- orthorhombic ordered NiGe₀.₅Si₀.₅(1 0 0) surface (space group Pmn2₁), t_film = 10.2 Å: vdW-DF-cx electron work function 4.83 eV
- monoclinic IrCoGeSi(1 0 0) surface (space group P2₁), t_film = 9.4 Å: PBE electron work function 4.57 eV
- trigonal WSiC₂(11-20) surface (space group P3m1), t_film = 7.7 Å: PBE electron work function 4.57 eV
- ZnSiS3 (space group R3m), sheet, 2 layers: optB88-vdW (remark: doubtful) electron work function 6.57 eV
- rhombohedral silver antimony telluride(11-20) surface, t_film = 8.6 Å: PBE electron work function 4.31 eV
- arsenopyrite-type RuSbTe(0 0 1) surface (space group P2₁/c), t_film = 12.1 Å: PBEsol electron work function 4.73 eV
- In (space group Fm-3m), (001) surface, 21.1 Å film: LDA electron work function 4.28 eV [experimental value: In (I4/mmm): work function = 4.12 eV]
- orthorhombic ordered Hf₀.₈Zr₀.₂N(0 1 0) surface (space group Immm), t_film = 4.5 Å: r2SCAN electron work function 2.83 eV
- rhombohedral indium copper oxide (InCu₃O₂) (space group R-3m), (0001) slab, t_film = 9.7 Å: PBE+D3 (remark: doubtful) electron work function 4.70 eV
- face-centered cubic cobalt(1 1 0) surface, t_film = 20.0 Å: PBEsol electron work function 4.50 eV [experimental value: Co (fcc, Fm-3m): work function = 5 eV]
- magnesium zinc oxide (Mg₂ZnO₃), thin (10-10)-oriented layer, ~10 Å slab cut parallel to {211} of the cubic parent structure, with Cd occupying the outermost Mg sites: PBE+D3 electron work function 5.14 eV
- FeCoB2 (space group Pmn21), (100) surface, 4.5 Å film: PBEsol electron work function 5.20 eV
- AgAl (space group R-3m), (11-20) surface, 5.8 Å film: PBEsol electron work function 4.01 eV
- trigonal niobium subcarbide(11-20) surface (space group P-3m1), t_film = 7.8 Å: PBEsol electron work function 3.51 eV
- orthorhombic ordered W₀.₅Mo₀.₅O₃ (space group Amm2), two-dimensional (2D) nanosheet, number of layers: 1: LDA (remark: doubtful) electron work function 8.33 eV
- ordered Mg₀.₇₅Cd₀.₂₅, thin (111)-oriented layer, ~8 Å thick: LDA electron work function 4.05 eV
- trigonal titanium niobium aluminum carbide (Ti₃NbAl₂C₂) (space group P3m1), (11-20) slab, t_film = 4.6 Å: r2SCAN electron work function 3.75 eV
- trigonal manganese iron telluride (MnFeTe₂) (space group P-3m1), (10-10) slab, t_film = 10.8 Å: PBE electron work function 4.61 eV
- RhAl3 (space group P4/mmm), (110) surface, 4.0 Å film: WC electron work function 4.28 eV
- monoclinic ordered Hf₀.₅Ti₀.₅Si(0 1 0) surface (space group P2₁/m), t_film = 7.4 Å: PBEsol electron work function 3.82 eV
- orthorhombic vanadium tungsten nitride (VWN₂) (space group Imm2), (1 0 0) slab, t_film = 8.4 Å: BLYP electron work function 4.24 eV
- InTe (space group Fm-3m), (001) surface, 6.3 Å film: PBE electron work function 4.35 eV
- HfPtSi (space group Pnma), (110) surface, 8.3 Å film: PBEsol electron work function 4.14 eV
- HfSeTe, Nb-for-Hf substitution (NbHf) in a sheet, doped with 25% niobium: PBE (remark: doubtful) electron work function 4.91 eV